First-principles data

| crystal | space group | system | method | remark | result | experiment |
|---|---|---|---|---|---|---|
| spinel LiO4Ti2 | Fd-3m, cubic | - | r²SCAN+D4 | - | volume 10.5 Å³/atom | volume = 10.55 Å³/atom (diffraction) |
| NiO4S | Cmcm, orthorhombic | - | DFT-HSE06 | in its own antiferromagnetic order | net moment 0.00 μB/atom | - |
| cubic P2Si | - | - | rev-vdW-DF2 | - | energy of formation -0.16 eV/atom | - |
| Mg3(BO3)2 | Pnnm | - | revPBE | of the electrons alone, at long wavelengths | refractive index 1.69; birefringence 0.0258 | refractive index = 1.6537 (at 589 nm, middle principal value, 298 K) |
| NdO4V | I41/amd, tetragonal | - | r²SCAN+rVV10 | - | highest phonon at Γ with LO-TO splitting 961 cm⁻¹ | - |
| AgCd2GaS4 | Pmn21, orthorhombic | - | DFT-PBE | - | lattice constant a 8.235 Å; lattice constant b 7.004 Å; lattice constant c 6.690 Å | a = 8.139, b = 6.939, c = 6.601 Å (on the paper's own axes) |
| double perovskite Cl6Cs2FeNa | Fm-3m, cubic | - | DFT (LDA) | - | highest phonon at Γ with LO-TO splitting 302 cm⁻¹ | - |
| NaAlGe | P4/nmm | - | optB88-vdW | - | volume 21.4 Å³/atom | volume = 21.46 Å³/atom (diffraction) |
| rutile-type F2Mn | - | - | BLYP | - | elastic constant C33 147 GPa; elastic constant C44 25.8 GPa; elastic constant C66 59.8 GPa | C33 = 165.3 GPa (295 K, average of earlier room-temperature measurements), C44 = 30.9 GPa (rutile, single crystal, resonance frequency), C66 = 67.7 GPa (rutile, single crystal, ultrasonic light diffraction) |
| BeBr2 | Ibam | - | r²SCAN+rVV10 | - | volume 26.2 Å³/atom | volume = 26.77 Å³/atom (diffraction) |
| CsCl-type IrSc | - | - | PBE+D3 | - | net moment 0.00 μB/atom | - |
| LiCu3TiS4 | P-43m | on the r2SCAN structure | an optimally tuned hybrid with spin-orbit coupling | - | calculated band gap 2.79 eV | band gap = 2.23 eV (powder, diffuse reflectance) |
| RhSi | P21/c, monoclinic | - | DFT (LDA) | - | energy of formation -0.89 eV/atom | RhSi (P213): formation enthalpy = -122.17 kJ/mol, or -0.63312 eV/atom |
| Ca2InNbO6 | P21/c | - | B3LYP | - | lattice constant a 5.555 Å; lattice constant b 5.754 Å; lattice constant c 9.733 Å; cell angle β 124.93 degrees | - |
| AsK3S11Ta2 | Cc, monoclinic | - | r²SCAN0 | - | calculated least direct gap 3.78 eV | optical gap = 2.21 eV (powder, electronic absorption spectroscopy) |
| P2Pd3S8 | P-3m1, trigonal | - | DFT-r2SCAN | - | cohesive energy 3.67 eV per atom | - |
| Ru2TiSi | Fm-3m | - | r²SCAN0 | - | energy of formation -1.32 eV/atom | - |
| hcp Hf | P63/mmc | - | HSEsol | - | elastic constant C33 216 GPa; elastic constant C44 74.0 GPa; elastic constant C66 70.3 GPa | C33 = 196.9 GPa (α, hcp, single crystal, 298 K, adiabatic), C44 = 55.7 GPa (hexagonal, single crystal, 293 K), C66 = 52 GPa (hcp, single crystal, 298 K, contains 4.1 mass% Zr) |
| Yb2Ti2O7 | Fd-3m | - | r²SCAN+D3 | - | net moment 0.18 μB/atom | - |
| As2Cd4I3 | Pa-3, cubic | - | B3LYP | - | energy of formation -0.49 eV/atom | - |
| cubic perovskite KO3Ta | - | - | DFT-PBEsol | the highest polar mode's | TO phonon at Γ 527 cm⁻¹ | - |
| B2 AlSc | Pm-3m, cubic | - | DFT-PBEsol | - | lattice constant a 3.345 Å | a = 3.45 Å (CsCl type, 298 K) |
| NaCl-type CsF | - | - | DFT-HSE06 | - | calculated band gap 7.15 eV | band gap = 9.8 eV (NaCl structure) |
| NaCl-type AsYb | - | - | RPBE | - | net moment 0.00 μB/atom | - |